Simulation summary

K5RbS6 (#38), (100) biaxial strain, ε = -1.5%; DFT (PBE); volume: 31.7 Å³ per atom
Ni (Fm-3m); DFT-LDA; volume: 10.1 Å³ per atom; vs experimental value: volume 10.94 Å³/atom (293 K, diffraction)
GaSTeTl (#69); DFT (PBEsol); volume: 24.7 Å³ per atom
CuNaTe (#129); DFT-LDA; volume: 21.1 Å³ per atom; vs experimental value: volume 22.73 Å³/atom (diffraction)
TaAs (Fm-3m); optB88-vdW; volume: 18.4 Å³ per atom
CsCl-type AlRu; DFT (PBE); volume: 13.6 Å³ per atom; vs experimental value: volume 13.39 Å³/atom (diffraction)
GeNiPbTi (#31); DFT (PBEsol); volume: 17.8 Å³ per atom
CsCl-type MgRh (Pm-3m); PET-MAD-S 1.6 (machine-learned potential); volume: 14.7 Å³ per atom; vs experimental value: volume 14.88 Å³/atom (diffraction)
As3GaIn2 (#119); PET-OMat-S+D3(BJ) (machine-learned potential); volume: 26.6 Å³ per atom
NaNbO3 (#160), (11-20) biaxial strain, ε = +1.2%; DFT (PBE); volume: 13.0 Å³ per atom; vs experimental value: unstrained NaNbO3 (Pbcm): volume 11.89 Å³/atom (diffraction)
GeSn3 (P-4m2); PET-MAD-S 1.6 (machine-learned potential); volume: 32.3 Å³ per atom
HfZrSe4 (Pmmn); DFT (PBEsol); volume: 23.1 Å³ per atom
InPd2Sr2 (#15), uniaxial strain ∥ [001]: -0.8%; DFT (PBE); volume: 26.3 Å³ per atom; vs experimental value: unstrained InPd2Sr2 (C2/c): volume 25.54 Å³/atom (diffraction)
HfN3Zr2 (#139), (100) biaxial strain, ε = -2%; DFT (PBEsol); volume: 11.3 Å³ per atom
CdHo3NiS7 (#173); DFT (PBE); volume: 20.8 Å³ per atom
NiSiV (#216); DFT (PBEsol); volume: 13.3 Å³ per atom